Simulation summary

Q: What does LDA give for InGaS3 (space group Cm) (ε_biax = +0.75% in the (010) plane)?
A: The lattice constant a is 15.65 Å, the lattice constant b is 3.702 Å, the lattice constant c is 7.275 Å, the density is 4.524 g/cm³, the mean distance to the nearest neighbour is 2.383 Å and the shortest distance from S to its first shell of neighbours is 2.297 Å.

Q: What does GGA-PBE give for Sc5N4P (space group C2/m) (-0.5% strain applied along the [010] axis)?
A: The lattice constant a is 10.95 Å, the lattice constant b is 3.225 Å, the lattice constant c is 8.398 Å, the density is 3.984 g/cm³, the mean distance to the nearest neighbour is 2.238 Å and the shortest distance from P to its first shell of neighbours is 2.546 Å.

Task: estimate the GGA-PBEsol result for silicon pyrophosphate (space group P6_3/m).
Answer: lattice constant a 4.739 Å, lattice constant c 12.05 Å, density 2.862 g/cm³, mean distance to the nearest neighbour 1.550 Å, shortest distance from O to its first shell of neighbours 1.521 Å and longest distance from O to its first shell of neighbours 1.569 Å
Experimentally, SiP2O7 (AIII, monoclinic, P21/c) has a density of 3.046 g/cm³ (single crystal, X-ray density, X-ray diffraction).

Q: What does GGA-PBE give for rhombohedral Sb (space group R-3m) (-2.25% uniaxial strain along [1-100])?
A: The lattice constant a is 4.312 Å, the lattice constant c is 11.59 Å, the density is 6.406 g/cm³, the mean distance to the nearest neighbour is 2.928 Å, the shortest distance from Sb to its first shell of neighbours is 2.928 Å and the longest distance from Sb to its first shell of neighbours is 3.424 Å.
Experiment gives unstrained Sb (A7, R-3m) a density of 6.62 g/cm³. Experiment gives unstrained Sb (trigonal, R-3m) a = 4.31 Å.

Q: What does GGA-PBEsol give for ordered Cs0.5K0.5Cl (space group R-3m) (ε_biax = +1% in the (0001) plane)?
A: The lattice constant a is 4.673 Å, the lattice constant c is 22.71 Å, the density is 2.817 g/cm³, the mean distance to the nearest neighbour is 3.243 Å, the shortest distance from K to its first shell of neighbours is 3.186 Å and the longest distance from K to its first shell of neighbours is 3.186 Å.

Task: estimate the GGA-PBE result for ordered Hf0.25Ti0.75O2 (space group Cm) (ε_biax = -1% in the (100) plane).
Answer: lattice constant a 12.61 Å, lattice constant b 3.788 Å, lattice constant c 6.651 Å, density 4.899 g/cm³, mean distance to the nearest neighbour 1.876 Å and shortest distance from Hf to its first shell of neighbours 1.945 Å

Q: What does GGA-PBE give for SrTiPt2Ga2 (space group Imm2) (pressurized to 2 GPa)?
A: The lattice constant a is 3.805 Å, the lattice constant b is 8.492 Å, the lattice constant c is 7.280 Å, the density is 9.390 g/cm³, the mean distance to the nearest neighbour is 2.672 Å and the shortest distance from Sr to its first shell of neighbours is 3.116 Å.

Q: What does GGA-PBE give for MgMnO2 (space group P3m1) (remark: not the ground state)?
A: The lattice constant a is 3.347 Å, the lattice constant c is 5.340 Å, the density is 3.566 g/cm³ and the mean distance to the nearest neighbour is 2.014 Å.

Task: estimate the GGA-PBE result for tetragonal yttrium oxychloride (space group P4/nmm) (ε_biax = +4.5% in the (110) plane).
Answer: lattice constant a 3.954 Å, lattice constant c 7.061 Å, density 4.232 g/cm³, mean distance to the nearest neighbour 2.528 Å, shortest distance from O to its first shell of neighbours 2.264 Å and longest distance from O to its first shell of neighbours 2.264 Å
When unstrained YOCl (PbFCl type, P4/nmm) is measured, a = 3.903, c = 6.597 Å.

Q: What does GGA-PBE give for HfSi3O8 (space group C2) (+0.8% strain applied along the [001] axis)?
A: The lattice constant a is 7.548 Å, the lattice constant b is 7.659 Å, the lattice constant c is 7.665 Å, the density is 2.929 g/cm³, the mean distance to the nearest neighbour is 1.653 Å and the shortest distance from Hf to its first shell of neighbours is 1.935 Å.

Task: estimate the GGA-PBEsol result for BaTiIr6Si4 (space group P6/mmm).
Answer: lattice constant a 5.536 Å, lattice constant c 7.323 Å, density 12.39 g/cm³ and mean distance to the nearest neighbour 2.535 Å

Q: What does GGA-PBEsol give for ordered AlP0.75As0.25 (space group Amm2)?
A: The lattice constant a is 3.909 Å, the lattice constant b is 15.63 Å, the lattice constant c is 11.05 Å, the density is 2.712 g/cm³ and the mean distance to the nearest neighbour is 2.382 Å.

Task: estimate the GGA-PBE result for Ba3SrNb2O9 (space group P6_3/mmc) (pressurized to 4 GPa).
Answer: lattice constant a 5.992 Å, lattice constant c 15.70 Å, density 5.642 g/cm³, mean distance to the nearest neighbour 2.156 Å, shortest distance from Ba to its first shell of neighbours 2.748 Å and longest distance from Ba to its first shell of neighbours 3.016 Å
In experiments on Ba3SrNb2O9 (P63/mmc) at ambient pressure, a = 6.064, c = 15.38 Å (diffraction).

Task: estimate the GGA-PBE result for SmCo9Si4 (space group I4/mcm).
Answer: lattice constant a 7.718 Å and lattice constant c 11.45 Å
As measured, it has a = 7.777, c = 11.503 Å (polycrystal, 295 K, powder X-ray diffraction).

Q: What does LDA give for ordered Cd0.75Zn0.25S (space group P3m1)?
A: The lattice constant a is 3.970 Å, the lattice constant c is 13.12 Å, the density is 4.923 g/cm³, the mean distance to the nearest neighbour is 2.413 Å, the shortest distance from S to its first shell of neighbours is 2.290 Å and the longest distance from S to its first shell of neighbours is 2.487 Å.

Task: estimate the GGA-PBE result for ordered Hf0.25Zr0.5Ti0.25O2 (space group Amm2).
Answer: lattice constant a 3.569 Å, lattice constant b 7.110 Å, lattice constant c 10.57 Å, density 6.648 g/cm³ and mean distance to the nearest neighbour 2.007 Å